DFT results

| Formula | Space group | Method | Remark | Result | measured |
|---|---|---|---|---|---|
| RbCoF3 | No. 221 | LDA | the same as without the splitting, since it is a metal in LDA | highest Γ-point phonon frequency including LO-TO splitting 429 cm⁻¹ | - |
| monoclinic Cu6Sn5 | - | HSE06+D3 | - | E_form -0.06 eV per atom | formation enthalpy = -77.4 kJ/mol (η', 298 K) |
| CeRu4P12 | Im-3 | PBEsol | - | atomic volume 15.1 Å^3/atom | - |
| B2 ZrIr | - | vdW-DF-cx | - | unit-cell edge length a 3.273 Å | a = 3.318 Å (diffraction) |
| BeI2 | No. 142 | PBE | it relaxed far from the starting structure | calculated electronic band gap 4.22 eV | - |
| BaMnO3 | No. 186 | PBE+U | - | ε_∞ 5.06 | - |
| pyrochlore Sn2Ta2O7 | - | revPBE | - | calculated electronic band gap 1.56 eV | - |
| AuCl3 | No. 14 | MS2 | - | E_form -0.29 eV per atom | formation enthalpy = -117.6 kJ/mol, or -0.3047 eV/atom (298.15 K) |